DFT results

| Crystal | Space group | System | Theory | Result | expt. |
|---|---|---|---|---|---|
| Rb2AgTeH | P4/mmm | - | DFT-r2SCAN | calculated band gap 0.0 eV | - |
| AsSeBr | #160 | - | DD-r2SCANH | calculated smallest direct gap 1.679 eV | - |
| LaRbO2 | #160 | constrained to the CsLaO2 lattice | HSE06+BSE | refractive index at 589 nm with excitons 2.011 | - |
| W3Nb2C2N3 | #156 | - | PBEsol+DMFT | largest lasting moment of a d shell in the paramagnet 0.000 μB; largest instantaneous moment of a d shell 1.617 μB; mass enhancement of the quasiparticles 1.024 | - |
| 8H-zinc sulphide | #186 | under biaxial strain of -1.2% in the (10-10) plane | DFT-PBEsol | volume 19 Å³/atom | unstrained ZnS (8-layer polytype, P63mc): volume = 19.71 Å³/atom (diffraction) |
| CuZnIn | F-43m | - | SCAN | volume 18 Å³/atom | - |
| CsRbSr2P2 | P4mm | - | DFT-PBEsol | bulk modulus 21 GPa | - |
| GaB4P4Sb | I-4 | - | PET-OMAD-S (machine-learned potential) | volume 14 Å³/atom | - |